First-principles data

According to MACE-MPA-0 (machine-learned potential), HfSn3O8 (P-4m2) has an average volume per atom of 11.6 A^3/atom.
At the CHGNet 0.3.0 (machine-learned potential) level, Cu₃Ni (No. 166) shows an average volume per atom of 11.5 A^3/atom.
At the PBEsol level, B₇MnY₃ (No. 63) shows an average volume per atom of 11.2 A^3/atom.
According to PBEsol, cubic boron arsenide (No. 216) has an average volume per atom of 13.7 A^3/atom. Experiment gives it a volume of 13.63 Å³/atom (diffraction).
According to r2SCAN, c-boron phosphide (-1% uniaxial deformation along [110]) has an average volume per atom of 11.6 A^3/atom. In experiments on unstrained BP (F-43m), the volume is 11.77 Å³/atom (diffraction).
At the SevenNet-l3i5 (machine-learned potential) level, copper indium telluride (No. 166) shows an average volume per atom of 25.4 A^3/atom. As measured, CuInTe2 (I-42d) has a volume of 29.33 Å³/atom (diffraction).
According to SevenNet-0 (machine-learned potential), Cu₂FN (No. 115) (+3.6% uniaxial deformation along [110]) has an average volume per atom of 11.9 A^3/atom.
According to GFN1-xTB (tight binding), Al₂As₂InP (No. 44) ((010) in-plane biaxial strain of -2.4%) has an average volume per atom of 22.3 A^3/atom.